Simulation summary

HfSn2ZrS8 in C2/m, No. 12 / hybrid DFT (HSE06) (remark: doubtful: it includes the strain energy of another functional's geometry) / formation energy -1.01 eV atom⁻¹
Co3Pd5 in P4/mmm / DFT (r2SCAN) / electronic DOS in a window of about ±0.2 eV centered on the Fermi energy 0.797 states/eV per atom / degree of spin polarisation around E_F -63.60 % / largest single-site spin moment (m_max) 2.213 μ_B
In3B3As4Sb2 in P3m1, No. 156 / r2SCAN+D3(BJ) (remark: doubtful: it includes the strain energy of another functional's geometry) / formation energy 0.25 eV atom⁻¹
MgAg2MnO4 in P2/m, -1.5% biaxial strain in the (001) plane / PBEsol+DMFT / max. long-lived d moment (PM state) 2.973 μ_B / largest instantaneous d-shell magnetic moment 3.165 μ_B
MgTe in F-43m, No. 216 / DFT-PBEsol / cell volume per atom 33.3 Å³ per atom; vs expt.: MgTe (P63mc): volume = 32.42 Å³/atom (diffraction)
V2Pt2Se5Te3 in P3m1, No. 156 / r2SCAN+rVV10 / cell volume per atom 23.0 Å³ per atom
LiAgIn2Se4 in Aem2, No. 39 / AM05 (remark: doubtful: it includes the strain energy of another functional's geometry) / total energy with respect to the I-4-ordered phase 36.32 meV atom⁻¹
gamma-CsPbI3 / hybrid DFT (HSE06) / computed E_gap 3.25 eV
KCoC4O4 in I-4 / PET-OMat-S (machine-learned potential) (remark: without LO-TO splitting) / top zone-centre optical mode 1996 cm⁻¹
AgCd2GaSe4 in Pm, No. 6 / MS-PBEl / formation energy -0.43 eV atom⁻¹
MgCo6GaC2 in Fm-3m, No. 225, uniaxially strained by +1.5% along [111] / PET-OMat-S (machine-learned potential) / E(ε) − E(0) 1.662 meV atom⁻¹ / axial stress under uniaxial loading (tensile positive) 3.364 GPa
ScMnC2 in P4/nmm, No. 129 / WC / cell volume per atom 10.1 Å³ per atom